Computed values

compound & symmetry & case & method & result & experiment \\
\hline
Cs2HfBr5I & I4mm & - & r2SCANh & computed minimum direct band gap 3.818 eV & - \\
MgLaY & I4mm & [110]–[001] shear strain: +3.38% & r2SCAN+SOC & density of states within about 0.4 eV of the Fermi energy 1.149 states/eV per atom; strain energy 3.799 meV/atom; shearing stress 1.162 GPa & - \\
SrTiO3 & P21/m & - & DFT-HSE06 & computed energy band gap 5.79 eV & SrTiO3 (perovskite): band gap = 3.2 eV (approximate value) \\
BaPd2Ag4 & I4/mmm & - & DFT-r2SCAN & wavenumber of the lowest-lying optical phonon at the Brillouin zone centre (negative if imaginary) 62.71 1/cm; phonon-limited in-plane resistivity ρ_ab at 300 K 14.54 uOhm cm; c-axis ρ_e-ph at 300 K 23.76 uOhm cm; λ 0.217; electron mean free path λ (300 K) 18.10 nm & - \\
Rh2CdGa3 & Fmmm & - & DFT-r2SCAN & heat of formation -0.45 eV atom⁻¹ & - \\
LaSc2NO2 & P-3m1 & - & DFT-PBEsol & elastic stiffness constant C33 317.2 GPa; elastic stiffness constant C44 130.4 GPa; Hill-averaged Poisson ratio 0.210; polycrystalline longitudinal sound velocity 7.554 km s⁻¹; transverse acoustic velocity v_T in polycrystalline form 4.575 km s⁻¹; Debye temperature Θ_D from the average sound velocity 647.8 K & - \\
ZrAuZn2 & Fm-3m & - & vdW-DF-cx & density of states within about 0.2 eV of the Fermi energy 0.500 states/eV per atom; average band velocity magnitude at E_F 4.448 10⁵ m/s & - \\
YCo2B2 & I4/mmm & - & r2SCAN+rVV10 & heat of formation -0.55 eV atom⁻¹ & - \\
CaSrGaSi & Amm2 & - & mBEEF & computed energy band gap 0.00 eV & - \\
NbCu2 & I4/mmm & - & HSEsol & computed energy band gap 0.00 eV & - \\
2H-WS2 & - & +2% uniaxial deformation along [1-100] & optB86b-vdW & average volume per atom 18.2 Å3/atom & unstrained WS2 (P63/mmc): volume = 17.68 Å³/atom (diffraction) \\
WCu4Al3 & P4/mmm & - & r2SCAN-L & density of states within about 0.2 eV of the Fermi energy 0.255 states/eV per atom & - \\
HfCoGe2 & P4/nmm & +1.5% isotropic strain within the (110) plane & DFT-HSE06 & computed energy band gap 0.00 eV & - \\
TaHf2S2Se4 & P3m1 & - & r2SCAN+rVV10 & heat of formation -1.41 eV atom⁻¹ & - \\
TaMoAs2 & Imm2 & +2% isotropic strain within the (100) plane & SCAN+rVV10 & density of states within about 0.2 eV of the Fermi energy 0.353 states/eV per atom; average band velocity magnitude at E_F 4.845 10⁵ m/s; strain energy 12.70 meV/atom; mean in-plane stress σ_∥ (positive = tensile) 6.177 GPa & - \\
TaNbSi & Fmmm & - & DFT-r2SCAN & density of states within about 0.2 eV of the Fermi energy 0.560 states/eV per atom; orientationally averaged unscreened plasma frequency 3.214 eV; directionally averaged resistivity–mean free path product 19.87 10⁻¹⁶ Ω m² & - \\